| compound | symmetry | method | result | observed |
|---|---|---|---|---|
| rubidium copper trichloride | Pbcn | r2SCAN+rVV10 | atomic volume 24.7 Å^3/atom | volume = 25.63 Å³/atom (diffraction) |
| Ca1 Mo1 O6 Te1 | P4̄2₁m | r2SCAN+U | net magnetization 0.00 μ_B/atom | - |
| arsenopyrite-type FeAsSe | - | DFT-r2SCAN | atomic volume 16.3 Å^3/atom | - |
| Ba3 Hf1 O9 Ti2 | P6₃/mmc | DFT-r2SCAN | theoretical Eg 2.75 eV | - |